DFT results

Crystal; Space group; System; lab value; Functional; Theoretical band gap [eV]
C13H16Ru; P-1, no. 2; at 4 GPa; -; DD-RSH-CAM; 5.27
CdPb3Se4; Amm2, no. 38; at 2 GPa; -; GW (G₀W₀@HSE06); 0.84
Ag4Co; Ibam, no. 72; -; -; PBEsol; 0.00
Co3FePd; P1, no. 1; Cm-ordered; -; HSE12; 0.00
Fe2MnNi7Pd2; Pmm2, no. 25; under biaxial strain of -3% in the (001) plane; -; PBEsol; 0.00
BaCa3Sr2; P4/mmm, no. 123; under biaxial strain of -1% in the (100) plane; -; HSE06; 0.00
Cs2HKO8S2; C2/m, no. 12; -; -; GW (G₀W₀@HSE06); 8.80
Zn2CdSe3; Cmc21; -; -; evGW0@r2SCAN; 2.29
Ag3TeSe3Br; R3m; -; -; ωB97X; 6.05
Cl2Sn; Fm-3m, no. 225; -; Cl2Sn (Pnma): band gap 3.9 eV (300 K, diffuse reflectance); HSE06@PBE; 3.52
S2TaTe2Ti; P3m1, no. 156; in the unit cell of ZrTaS2Te2; -; r2SCAN+D3(BJ); 0.00
S2SeY2; Imm2, no. 44; -; -; HSE06; 2.26
CoMg4STe4; I-4, no. 82; -; -; mBEEF; 1.47
Se4SnZn2; I-42m, no. 121; -; -; HSE06; 1.85
Ga4NP3; P3m1, no. 156; at 12 GPa; -; PBEsol+D3(BJ); 0.00
MgCdB4; Fmmm; -; -; PBEsol; 0.00
InGaSeTe; R3m; -; -; HSE06+D3(BJ); 0.62
Cs2PdF3Br; Amm2; -2.25% biaxial strain in the (001) plane; -; HSE12s; 3.74
CdPb2S4Sn; Pmm2, no. 25; -; -; PBEsol; 0.00
CrSSe; P3m1, no. 156; in the unit cell of VSeS; -; HSE06; 0.00
Sc2Au2Ag3; C2/m; on the lattice of Sc2Au2Zn3; -; r2SCAN; 0.00
Ag2InBiI6; R3; -; -; r2SCAN; 1.89
SnSe; I4/m; -1.6% biaxial strain in the (001) plane; unstrained SnSe (Pnma): band gap 0.9 eV (indirect); HSE06; 1.48
ordered HfGe0.5Si0.5O4; P-4m2, no. 115; -; -; LDA; 2.57